First-principles data

1. geikielite (MgTiO3), +3% biaxial strain in the (11-20) plane: rigid-ion Morse (force field) volume 11.0 Å3/atom [measured: unstrained MgTiO3 (R-3): volume = 10.25 Å³/atom (diffraction)]
2. tetragonal Al3BN2P2 (P-4m2, no. 115): optB88-vdW lowest optical-branch frequency at the BZ center (negative for an imaginary mode) 176.9 cm-1
3. Hg2Pb5S4Se3 (R3m): HISS volume 26.4 Å3/atom
4. rhombohedral RbInO2 (R-3m, no. 166), -1.5% uniaxial strain along [0001]: HSE06 computed smallest valence-to-conduction band gap at the same k-point 3.842 eV
5. V2Sn (I4/mmm), at 6 GPa: PBEsol+DMFT largest persistent d-electron local moment in the paramagnet 0.211 Bohr magnetons, largest instantaneous d-electron local moment 1.908 Bohr magnetons, quasiparticle mass enhancement 1.330
6. monoclinic Ta4P4Te3Se (C2, no. 5): PET-MAD-S 1.6 (machine-learned potential) Hill shear modulus 70.75 GPa, modulus of elasticity (Hill average) 169.0 GPa, maximum zone-centre phonon frequency ω_max of the modelled cell 353.2 cm-1, ΔH_mix relative to TaPSe (Immm) and TaPTe (Immm) 13.97 meV atom⁻¹, νH 0.195, polycrystalline longitudinal sound velocity 4.438 km/s
7. orthorhombic WTaRuNi (Pmmm, no. 47), on the lattice of WMoRuNi: PBEsol DOS near EF (about ±0.2 eV) 0.677 states/eV per atom, average Fermi velocity 5.221 10⁵ m/s, maximum site-projected spin moment 0.000 Bohr magnetons, direction-averaged ωp 6.927 eV, (ρλ)_avg over directions 6.569 10⁻¹⁶ Ω m²
8. CaZr2Ir2 (I4/mmm): HISS (remark: without LO-TO splitting) highest Γ-point phonon frequency 243 cm-1
9. tetragonal AlBN2 (P-4m2, no. 115), at 5 GPa: LAK volume 8.0 Å3/atom
10. YAlGe (P-62m): r2SCAN DOS near EF (about ±0.2 eV) 0.314 states/eV per atom
11. trigonal Sc5FeSe6 (P-31m, no. 162): PBEsol (remark: not the ground state) formation enthalpy -1.43 eV per atom
12. rhombohedral Al5As3P2 (R3m, no. 160): MACE-MPA-0 (machine-learned potential) (remark: without LO-TO splitting) highest Γ-point phonon frequency 421 cm-1
13. ZrTi3S8 (R-3m): SCAN (remark: doubtful: it includes the strain energy of another functional's geometry) ΔH_mix relative to TiS2 (Fd-3m) and ZrS2 (Fd-3m) 10.03 meV atom⁻¹
14. BaCa3Ag2 (P4mm): r2SCAN+SOC DOS near EF (about ±0.4 eV) 0.836 states/eV per atom
15. rhombohedral AuIrS2 (R-3m, no. 166), +1% uniaxial strain along [0001]: PBEsol volume 18.9 Å3/atom
16. monoclinic MgZn3SeSTe2 (Pm, no. 6): HSE06 computed smallest valence-to-conduction band gap at the same k-point 1.934 eV